| compound | symmetry | case | theory | remark | result | measured |
|---|---|---|---|---|---|---|
| InS | No. 140 | - | DFT (PBEsol) | without LO-TO splitting | highest zone-center phonon 334 cm-1 | InS (Pnnm): highest zone-centre phonon 317.6 cm⁻¹ (single crystal, 300 K, Raman scattering) |
| beta-NaFeO2-type MgSiN2 | - | - | SevenNet-l3i5 (machine-learned potential) | - | volume 10.9 Å³/atom | - |
| Au6SnSb | No. 25 | - | PET-MAD-S 1.6 (machine-learned potential) | - | formation energy 0.05 eV/atom | - |
| Sc3InGa2N6 | No. 156 | (0001)-plane biaxial strain: -3.6%, cell clamped out of plane | DFT (r2SCAN) | - | static dielectric constant 31.8 | - |
| Fe4AsP | No. 99 | (001) in-plane biaxial strain of +2.4% | DFT (PBEsol) | - | magnetic moment 0.00 μB/atom | - |
| YScGaN3 | P3m1 | - | optB88-vdW | - | electron effective mass 0.39 m_e | - |
| CoAuCuIn | F-43m | - | DFT (LDA) | doubtful | spin polarisation near the Fermi level -22.91 % | - |
| SiZrO4 | No. 166 | - | LDA+U | - | computed band gap 1.37 eV | SiZrO4 (body-centred tetragonal, I41/amd): band gap 6.5 eV (approximate) |